Simulation summary

[HSEsol] rutile SnO2 (P42/mnm), -2.25% biaxial strain in the (100) plane, other dimensions held: calculated band gap = 3.39 eV [measured: unstrained SnO2 (P42/mnm): band gap = 3.5 eV (approximate)]
[r²SCANh] C3H3IN2O3 (#11): calculated band gap = 3.68 eV
[HSE06+D3(BJ)] ZrSPo (#62): calculated band gap = 0.00 eV
[HSE06] NaScRuH6 (#216), in the unit cell of NaLaRuH6: calculated band gap = 3.39 eV
[MVS] Sn6S5 (#12), under uniaxial strain of -1.6% in the [001] direction: calculated band gap = 0.00 eV
[GW (G0W0 from r²SCAN)] KRb3Li4Te4 (Pmm2): calculated band gap = 3.82 eV
[HSEsol] Ag3AlGa2S6 (P31c): calculated band gap = 2.00 eV
[rev-vdW-DF2] alpha-N (Pa-3): calculated band gap = 7.19 eV [measured: N2 (Pa-3): optical gap = 8.5 eV (film, 6 K, VUV absorption)]
[OFR2] Ti6CrSb2 (#38), +2% [001] uniaxial strain, lateral dimensions fixed: calculated band gap = 0.00 eV
[HSE06+D3(BJ)] niobium disulfide (#166), ε_biax = +2.4% in the (0001) plane, all other strains zero: calculated band gap = 0.00 eV [measured: unstrained NbS2 (P63/mmc): band gap = 0 eV (a metal, no gap)]
[PBEsol] CGe13Si2 (#156), +1% (0001) biaxial strain: calculated band gap = 0.00 eV
[r2SCAN] Ga5AlP2Sb4 (C2): calculated band gap = 0.93 eV